crystal & symmetry & case & lab value & method & remark & result \\
\hline
BeSiB2N4 & I-4 & temperature: 300 & - & Boltzmann equation in r2SCAN & - & Tr(κL)/3 (r2SCAN, T = 300 K) 254.7 W/(m·K); lattice contribution to the thermal conductivity along the least conducting axis at 300 K, calculated by solving the BTE with the r²SCAN functional 241.58 W/(m·K); κL anisotropy (max/min) at 300 K from the r²SCAN phonon BTE 1.08; mean ratio of phonon line width to phonon frequency at 300 K (DFT-BTE, r2SCAN) 0.10 %; wave-like tunneling fraction of the lattice thermal conductivity at 300 K from the Boltzmann transport equation with r2SCAN 0.05 % \\
Sn3As4(411) surface & P-43m & - & - & r²SCAN & may be polar & surface energy per unit area 0.6 J/m² \\
Sc2Hg2O(110) surface & Fd-3m & - & - & GGA-PBEsol & - & electron work function 3.1 eV \\
LaNb3O6 & P6322 & no spin & - & r²SCAN & - & E_f -3.0 eV atom⁻¹ \\
Lu2O3 & Ia-3 & temperature: 300 & thermal conductivity = 12.5 W/(m K) (295 K) & Boltzmann equation in r2SCAN & - & Tr(κL)/3 (r2SCAN, T = 300 K) 13.8 W/(m·K); lattice contribution to the thermal conductivity along the least conducting axis at 300 K, calculated by solving the BTE with the r²SCAN functional 13.80 W/(m·K); κL anisotropy (max/min) at 300 K from the r²SCAN phonon BTE 1.00; mean ratio of phonon line width to phonon frequency at 300 K (DFT-BTE, r2SCAN) 1.25 %; wave-like tunneling fraction of the lattice thermal conductivity at 300 K from the Boltzmann transport equation with r2SCAN 7.56 % \\
CoAl(BO3)2 & R-3 & temperature: 300 & - & Boltzmann equation in the hybrid HSE06 & - & directionally averaged HSE06 κL at 300 K 46.4 W/(m·K); κL along the lowest-κ direction at 300 K (HSE06, BTE) 39.82 W/(m·K); κph anisotropy ratio (max/min, 300 K, HSE06-BTE) 1.25; phonon ⟨Γ/ω⟩ at 300 K (HSE06, BTE) 0.51 %; off-diagonal share of the lattice thermal conductivity at 300 K in an HSE06 BTE calculation 0.64 % \\
CdBe4Te5 & I-4 & - & - & r2SCAN+rVV10 & - & net spin moment 0.0 μ_B/atom \\
ZnCoS2 & P-4m2 & - & - & r2SCAN+rVV10 & - & shear elastic modulus 35 GPa; tensile modulus 92 GPa \\
Zr8Tc(10-10) surface & R-3 & - & - & r²SCAN & - & electron work function 4.1 eV \\
BaInNb2O6 & Fm-3m & - & - & r²SCAN & - & square root of the Fermi-surface average of v_F² 6.19 10⁵ m/s \\
YGe4 & Cmmm & - & - & r²SCAN & - & mean atomic volume 20 Å^3/atom \\
Ca3LaHfTaO9 & P21/c & - & - & r²SCAN & - & E_f -3.5 eV atom⁻¹ \\
CsTaO3 & Pbcm & (010) surface & - & r²SCAN & - & surface energy per unit area 0.3 J/m² \\
MgBeGeB5 & Cmce & - & - & HSE & - & computed Eg 2.0 eV \\
Na3Li2Cu3Ti4O12 & P-1 & - & - & r2SCAN+U & - & mean atomic volume 11 Å^3/atom \\
Cr3SiB4(110) surface & Pmmm & - & - & r²SCAN & - & surface energy per unit area 2.0 J/m² \\
Ge2SbTe2(0001) surface & R3m & - & - & r2SCAN+rVV10 & may be polar & surface energy per unit area 0.3 J/m² \\
MgPd3In4 & Im-3m & - & - & r2SCAN+rVV10 & - & E_f -0.4 eV atom⁻¹ \\
Hf3Ti2NbN6 & Cm & - & - & r²SCAN & - & logarithmic moment ω_log of the Eliashberg spectral function at the r2SCAN level 24.5 meV; λL (clean limit) 56 nm; clean-limit coherence length (r2SCAN) 35 nm; Fermi-surface variation of the superconducting energy gap Δ calculated with r2SCAN 32 %; λ⟨ω²⟩ (r2SCAN) 1016 meV² \\
AlTaO4 & I41md & - & - & at 0 K, r2SCAN & - & maximum clamped Pockels coefficient r^S 10.73 pm/V; clamped Pockels figure of merit n³r maximised over direction 96.6 pm/V; highest ratio of constant-strain n³r to relative permittivity along the field 3.56 pm/V \\
MgBeBN & P63/mmc & - & - & r²SCAN & - & bulk modulus K 174 GPa \\
Ag2GaAlSe4 & I-4 & - & - & TASK & - & computed Eg 2.2 eV \\
normal spinel Li2ZnCl4 & - & - & - & r²SCAN & - & shear elastic modulus 18 GPa; tensile modulus 45 GPa \\
MgAl4Ti5N10 & P3m1 & - & - & r²SCAN & - & ρ_calc 4.28 g/cm3; signed distance to the hull of all other phases (positive above) 46 meV per atom; cohesive energy per atom 6.08 eV atom⁻¹; density of states at the Fermi energy 0.24 per eV per atom \\